DFT results

* Cu2SnO4 [I-42m]: PBEsol density of states N(E) averaged over approximately EF ± 0.2 eV 0.333 states/eV per atom
* BiSmCuO4 [I4mm], uniaxially strained by +0.8% along [100]: PBE density of states N(E) averaged over approximately EF ± 0.2 eV 0.731 states/eV per atom, spin polarization near the Fermi level 86.54 %, maximum local spin moment 4.947 Bohr magnetons, E_strained − E_unstrained 0.336 meV per atom, σ_uniaxial (tensile > 0) 1.054 GPa
* Ga2Al2N2AsP [P2], ε_biax = +0.5% in the (001) plane: r2SCAN (remark: doubtful) density of states N(E) averaged over approximately EF ± 0.2 eV 0.060 states/eV per atom
* K4CuCrS4 [I222], ε_biax = +2% in the (001) plane: PW91 density of states N(E) averaged over approximately EF ± 0.2 eV 0.523 states/eV per atom, spin polarization near the Fermi level 100 %, maximum local spin moment 2.746 Bohr magnetons
* AlB2-type HfB2 [P6/mmm], under uniaxial strain of +1.6% in the [0001] direction, other dimensions fixed: SCAN density of states N(E) averaged over approximately EF ± 0.2 eV 0.097 states/eV per atom, E_strained − E_unstrained 3.083 meV per atom, σ_uniaxial (tensile > 0) 7.196 GPa
* WC-type WN, under biaxial strain of +2% in the (0001) plane, other dimensions fixed: LDA density of states N(E) averaged over approximately EF ± 0.2 eV 0.498 states/eV per atom, avg. Fermi velocity vF 7.157 10⁵ m/s, E_strained − E_unstrained 22.09 meV per atom, mean biaxial stress (tension positive) 16.87 GPa
* MnTe [Fm-3m]: PBEsol density of states N(E) averaged over approximately EF ± 0.2 eV 0.781 states/eV per atom, avg. Fermi velocity vF 5.282 10⁵ m/s, spin polarization near the Fermi level -42.39 %, maximum local spin moment 3.803 Bohr magnetons [lab value: MnTe (NiAs type, P63/mmc): ordered moment = 5 μB (for Mn)]
* NiPt [R-3m], uniaxially strained by +1.2% along [0001]: LDA density of states N(E) averaged over approximately EF ± 0.2 eV 1.624 states/eV per atom, avg. Fermi velocity vF 3.211 10⁵ m/s, spin polarization near the Fermi level -58.36 %, maximum local spin moment 0.720 Bohr magnetons [lab value: unstrained Ni0.5Pt0.5 (alloy, Fm-3m): ordered moment = 0.28 μB (for Ni, magnetic diffuse neutron scattering)]